Calculated properties

CsLiCd3Te4 (R3m) by r²SCAN+rVV10 -> volume per atom 34.7 Å^3/atom
Ni7Se6 (P-62m) by r2SCAN -> volume per atom 15.6 Å^3/atom
Tl2CoF4 (I4/mmm) by HSE06 -> calculated E_gap 3.99 eV
GeClF3 (Cmc21) by r²SCAN+D4 -> volume per atom 19.1 Å^3/atom
indium monosulfide (Pnnm) by r2SCAN -> volume per atom 24.9 Å^3/atom; vs experimental value: volume = 23.29 Å³/atom (diffraction)
LiBa6SbN2 (P-6m2) by r²SCAN+rVV10 (remark: the magnetic order is undecided) -> largest site-resolved magnetic moment 0.19 μB, magnetization 0.04 T, magnitude of the spin polarisation of the Fermi-level density of states 55 %
ordered MgTe0.5Se0.5 (I-42d) by PBE -> calculated E_gap 2.25 eV
Co2ZnGe (Fm-3m) by r2SCAN -> largest site-resolved magnetic moment 0.76 μB, magnetization 0.00 T, magnitude of the spin polarisation of the Fermi-level density of states 0.0 %, energy gain of the FM state over the most stable alternative spin configuration -33 meV per magnetic atom
Na2BeP (P4/nmm) by r2SCAN -> compression modulus 21 GPa
Ba2TiOF6 (Cc) by HSE06 -> calculated E_gap 6.01 eV
PbTa3S6 (P63/mcm) by r2SCAN -> mass density 7.18 g/cc, energy above the convex hull of competing phases -64 meV/atom, energy of cohesion 5.63 eV per atom, total density of states (TDOS) at EF 0.26 per eV per atom
Pt2MnAl (I4/mmm) by PBE -> magnetic moment 0.00 μB/atom